PBEsol run on Ru-Co-Ni compound RuCoNi in I4mm finished: electronic DOS in a window of about ±0.2 eV centered on the Fermi energy = 1.436 states/eV per atom, mean Fermi velocity ⟨vF⟩ = 2.953 10⁵ m/s, spin polarization around the Fermi energy = -4.01 %, maximum atom-resolved spin moment = 0.858 Bohr magnetons, orientationally averaged unscreened plasma frequency = 6.079 eV, ħω_p,ab = 6.506 eV
rigid-ion Morse (force field) run on K2NiF4-type Sr2TiO4, +1% biaxial strain parallel to (110) finished: cell volume per atom = 14.0 Å3/atom; vs measured: unstrained Sr2TiO4 (I4/mmm): volume 13.58 Å³/atom (diffraction)
r²SCAN run on lanthanum manganese fluoride LaMnF7 in P2_1 finished: net spin moment = 0.33 μB per atom
PBE run on strontium mercury chromium sulfide Sr2HgCrS4 in P4/mmm, +4.5% [001]/[100] shear strain finished: net spin moment = 0.00 μB per atom
PW91 run on Hf3Se5Te, two-dimensional crystal, both in-plane lattice constants changed by -1.2% finished: CBM depth below vacuum = 5.01 eV
rev-vdW-DF2 run on ordered CdTe0.5S0.5 in P4/mmm finished: mean Fermi velocity ⟨vF⟩ = 4.964 10⁵ m/s, isotropic shear modulus μ (Hill approximation) = 27.75 GPa, E_VRH = 71.98 GPa, elastic tensor component C11 = 93.24 GPa, elastic tensor component C12 = 50.16 GPa, elastic tensor component C13 = 33.72 GPa
PET-OMAD-S (machine-learned potential) run on tantalum tungsten carbide TaWC in P3m1 finished: elastic tensor component C44 = 103.3 GPa, VRH Poisson's ratio = 0.309, longitudinal wave speed cL in a polycrystal = 5.187 km s⁻¹, speed of sound (shear waves, polycrystal) = 2.726 km s⁻¹, elastic-constant Debye temperature TD = 386.8 K
PET-OMat-S+D3(BJ) (machine-learned potential) run on platinum oxide PtO2 in P6_3mc, -3% [1-100] uniaxial strain finished: strain energy = 10.19 meV/atom, uniaxial stress (tension positive) = -8.878 GPa
PBEsol run on cubic double perovskite Ba2ScTaO6 (remark: without LO-TO splitting) finished: highest phonon wavenumber at q = 0 (without LO–TO splitting) = 813 1/cm
MACE-MPA-0+D3(BJ) (machine-learned potential) run on ordered InSe0.5S0.5 in R3m finished: lowest zone-centre optic mode frequency (negative when imaginary) = 50.20 1/cm
SevenNet-l3i5 (machine-learned potential) run on Pb2SSe in Amm2 (remark: doubtful: it includes the strain energy of another functional's geometry) finished: heat of formation = -0.50 eV atom⁻¹
PBE run on iron cobalt cadmium silicide Fe2Co4CdSi in R-3m finished: net spin moment = 1.26 μB per atom
PET-OMAD-S (machine-learned potential) run on Cd2Si2S3Te3 in C2/m (remark: doubtful: it includes the strain energy of another functional's geometry) finished: heat of formation = -0.21 eV atom⁻¹
LDA run on HfZrCl8 in P2, +1.5% biaxial strain in the (001) plane, other dimensions held (remark: doubtful) finished: electron effective mass m* = 4.88 mₑ
PBE run on NbW3Ge2Si6 in Cm finished: electronic DOS in a window of about ±0.4 eV centered on the Fermi energy = 0.244 states/eV per atom
PET-OMat-S (machine-learned potential) run on lanthanum silver vanadium oxide LaAgV2O6 in P4/mmm, P = 2 GPa finished: cell volume per atom = 11.6 Å3/atom
PET-OMAD-S (machine-learned potential) run on bismuth indium nitride Bi2InN3 in Immm finished: heat of formation = 0.53 eV atom⁻¹
PBEsol run on neodymium platinum silicide NdPt2Si2 in I4/mmm finished: cell volume per atom = 17.1 Å3/atom
optB88-vdW run on calcium bismuth tantalum oxide Ca2BiTaO6 in I4/m, P = 4 GPa finished: computed minimum direct band gap = 2.404 eV
PBE run on ordered HgSe0.5Te0.5 in P-4m2, at the lattice parameters of Cd2SeTe (remark: doubtful) finished: elastic tensor component C44 = 14.49 GPa, VRH Poisson's ratio = 0.385, longitudinal wave speed cL in a polycrystal = 2.726 km s⁻¹, speed of sound (shear waves, polycrystal) = 1.180 km s⁻¹, elastic-constant Debye temperature TD = 123.7 K
PBEsol run on klockmannite CuSe in P63/mmc finished: cell volume per atom = 19.4 Å3/atom; vs measured: volume 19.31 Å³/atom (diffraction)
LAK run on ZrCo6Ge3Si3 in P-6m2, +1.6% uniaxial strain along [1-100] finished: electronic DOS in a window of about ±0.4 eV centered on the Fermi energy = 0.503 states/eV per atom
PET-OMat-S (machine-learned potential) run on Mn-Co-Pt-Pd compound MnCoPt3Pd3 in P-4m2, -2.4% [001] uniaxial strain finished: strain energy = 2.944 meV/atom, uniaxial stress (tension positive) = -2.643 GPa
RPBE run on Hf-Mn-Co compound Hf2MnCo in P4/mmm, P4/mmm-type order, 33% pairs of dissimilar atoms finished: electronic DOS in a window of about ±0.4 eV centered on the Fermi energy = 0.680 states/eV per atom
MACE-MPA-0 (machine-learned potential) run on barium hafnium titanium oxide Ba3HfTiO7 in I4mm finished: lowest zone-centre optic mode frequency (negative when imaginary) = -255.5 1/cm
PBEsol run on tungsten gallium aluminum carbide W4GaAlC2 in P-6m2, uniaxial [0001] strain of +1%, laterally clamped finished: electronic DOS in a window of about ±0.2 eV centered on the Fermi energy = 0.577 states/eV per atom, strain energy = 1.442 meV/atom, uniaxial stress (tension positive) = 3.555 GPa
LAK run on Au-Cu compound AuCu3 in P-6m2 finished: electronic DOS in a window of about ±0.2 eV centered on the Fermi energy = 0.300 states/eV per atom, mean Fermi velocity ⟨vF⟩ = 10.88 10⁵ m/s
r²SCAN run on scandium lead niobium oxide ScPb2NbO6 in Pmm2, +0.8% [010] uniaxial strain finished: cell volume per atom = 14.0 Å3/atom
TPSS run on MoP in P4/nmm finished: computed E_gap = 0.00 eV; vs measured: MoP (P-6m2): band gap 0 eV (a metal, no gap)
PBE run on magnesium zinc oxide Mg2ZnO3 in Immm (remark: without LO-TO splitting) finished: highest phonon wavenumber at q = 0 (without LO–TO splitting) = 476 1/cm
PBEsol run on SnSi4C2Ge3 in Cm, +2% uniaxial strain along [001], other dimensions held finished: average nearest-neighbor distance = 2.078 angstrom, shortest Si–X distance (X in the first shell) = 1.895 angstrom, distance from Si to its farthest first-shell neighbor = 2.088 angstrom
PBE run on BVCSn in P3m1 finished: electronic DOS in a window of about ±0.2 eV centered on the Fermi energy = 0.559 states/eV per atom, mean Fermi velocity ⟨vF⟩ = 2.467 10⁵ m/s